Crystal	Symmetry	System	measured	Theory	Remark	Volume per atom [Å³/atom]
NiAs-type CuSn	-	-	volume 19.33 Å³/atom (diffraction)	rev-vdW-DF2	-	19
orthorhombic Cr₂MgO₅	Cmcm	-	-	PET-OMat-S (machine-learned potential)	doubtful: it relaxed to a cell whose proportions differ from the given one's by over 8%	13
cubic perovskite VCsF₃	-	-	-	HSE06	-	16
cubic GaHgRhIr	F4̄3m	-	-	PBEsol	-	15
Ag3VTe4	P-43m	-	-	HISS	-	35
monoclinic nickel gallium sulfide (NiGa₂S₄)	C2/m	-1.5% uniaxial strain along [010]	-	rVV10	-	20
tetragonal Sn₂YAl	I4/mmm	-	-	r2SCAN	-	24
hexagonal RuScGe	P6̄2m	-	-	r2SCAN+rVV10	-	16